crystal & symmetry & case & functional & mean atomic volume [Å3/atom] & measured \\
\hline
LiZnAs & P4/nmm, tetragonal & - & HSE & 18 & - \\
BiSbS2F2 & Pmn21 & - & r²SCAN+D3(BJ) & 19 & - \\
KBe2BO3F2 & R32, rhombohedral & -1.5% biaxial strain in the (10-10) plane & GGA-PBEsol & 12 & unstrained KBe2BO3F2 (R32): volume = 11.78 Å³/atom (diffraction) \\
Sn2Zn2SeTe3 & R3m, rhombohedral & - & r²SCAN+rVV10 & 29 & - \\
AuIn2SbTe2 & I-4m2, tetragonal & - & PET-OMAD-S (machine-learned potential) & 33 & - \\
LaCr2Si2C & P4/mmm, tetragonal & - & rMS-RPBEl & 14 & - \\
BaIn2TeSe3 & C2, monoclinic & - & GGA-PBEsol & 32 & - \\
SrWO4 & P2/c & - & GGA-PBEsol & 14 & - \\